Computed values

compound, symmetry, case, method, result, observed
"aluminum-doped 4H-SiC with a doping concentration of 10^20.1 cm⁻³, grown at 2050 °C and anion share 1", -, -, HSE06 defect energies in mass action, base-10 logarithm of the hole concentration per cm³ 19.06; common logarithm of the compensating charge per cubic centimetre 17.07; supersaturation expressed as a chemical potential difference -0.0332 eV, -
monoclinic Zr2RuPdP2, P21/m, -, DFT (r2SCAN), D_calc 8.02 g cm⁻³; energy relative to competing phases -39 meV per atom; cohesive energy (E_coh) 5.99 eV/atom; N(EF) 0.14 per eV per atom, -
P-phase sodium niobate, Pbcm, -, DFT (r2SCAN), volume 11.9 A^3/atom, volume 11.88 Å³/atom (diffraction)
triclinic Pb2Cu2Ge3O9, P-1, nonmagnetic calculation, HSE06+D3, ΔEf -1.34 eV/atom, -
TbAl3, R-3m, -, DFT (r2SCAN), ΔEf -0.47 eV/atom, -
monoclinic TaS2I2, C2/m, -, HSE06 with spin-orbit coupling, minimum direct gap minus fundamental gap from HSE06 with spin-orbit coupling 0.13 eV; decrease in the HSE06 bandgap on including SOC 0.05 eV, -
surface made up of NC–Si–S–Si–H dimer units, -, -, DFT (PBE), sum of the strain and steric energies 0.41 eV per dimer; ionization energy 6.98 eV, -
tetragonal YUO4, P4/mmm, -, DFT (r2SCAN), volume 12.6 A^3/atom, -
"Si: the Si(001) surface with 2 Cl and 2 Ge added, structure 5f7779", -, -, PBEsol, ΔE vs. initial structure -0.48 eV, -
tetragonal LiRhBi, P4/nmm, -, r2SCAN+rVV10, ΔEf -0.40 eV/atom, -
tetragonal Ag2ZnBr4, I-4, -, DFT (r2SCAN), ΔEf -0.70 eV/atom, -
orthorhombic CrIr, Pmma, nonmagnetic calculation, DFT (r2SCAN), volume 12.8 A^3/atom, -
monoclinic Li2SnS3, C2/m, -, hybrid DFT (HSE06), calculated band gap Eg 2.33 eV, "Li2SnS3 (monoclinic, C2/c): band gap 2.38 eV"
hexagonal Pd2ZrAl, P63/mmc, (0001) slab, DFT (r2SCAN), surface energy σ 1.70 J m-2, -
hexagonal BaLaAl4, P6/mmm, -, DFT (r2SCAN), D_calc 3.71 g cm⁻³; energy relative to competing phases 34 meV per atom; cohesive energy (E_coh) 3.78 eV/atom; N(EF) 0.50 per eV per atom, -
rhombohedral ScNbN2, R-3m, -, DFT (PBE), ΔEf -1.52 eV/atom, -